DFT results

Formula & Symmetry & System & Functional & Result & lab value \\
\hline
Ge2 Nb1 Si2 Ti1 & C2, monoclinic & - & PBEsol & volume 14.9 Å³ per atom & - \\
Ti3Pt & P63/mmc & - & HSE12s & computed band gap 0.00 eV & Ti3Pt (Pm-3n): band gap = 0 eV (a metal, no gap) \\
Ca1 Pb1 S2 & R-3m, rhombohedral & - & r2SCAN-L & computed band gap 2.08 eV & - \\
Pd1 Y3 Zn2 & P4/mmm, tetragonal & - & r2SCAN & density of states within about 0.2 eV of the Fermi level 0.627 states/eV per atom; Drude plasma energy (mean over directions) 3.973 eV; Drude plasma energy (in the basal plane) 4.297 eV; Drude plasma energy (along c) 3.228 eV; resistivity times mean free path, ρλ (mean over directions) 15.07 10⁻¹⁶ Ω m²; resistivity times mean free path, ρλ (in the basal plane) 13.17 10⁻¹⁶ Ω m² & - \\
BaMnWO6 & P312 & +1% uniaxial strain along [11-20] & PBEsol & computed band gap 1.53 eV & - \\
CsKLi2Se2 & P4mm & - & LDA & energy of formation -1.36 eV per atom & - \\
Mg2Cu3Si & R-3m & - & MACE-MPA-0 (machine-learned potential) & lowest optical phonon at the zone centre (negative if imaginary) 96.23 cm⁻¹ & - \\
Mg2 S3 Te1 Zn2 & Amm2, orthorhombic & - & PBE0+SOC & volume 23.6 Å³ per atom & - \\
As2 Ba1 O8 Ti1 & C2/m, monoclinic & - & HSE12+SOC & computed smallest direct gap 5.012 eV & - \\
C1 N3 Nb1 Ta3 & Pm, monoclinic & - & PBEsol & bulk modulus 341 GPa & - \\
Zr5C2N3 & P-6m2 & - & HSE06 & density of states within about 0.2 eV of the Fermi level 0.315 states/eV per atom & - \\
Al5P2AsN2 & I-4m2 & - & PET-MAD-S 1.6 (machine-learned potential) & elastic constant C44 78.74 GPa; Poisson's ratio (Hill average) 0.273; Vickers hardness (empirical estimate) 9.608 GPa; longitudinal speed of sound in a polycrystal 8.106 km/s; transverse speed of sound in a polycrystal 4.532 km/s; elastic Debye temperature 595.2 K & - \\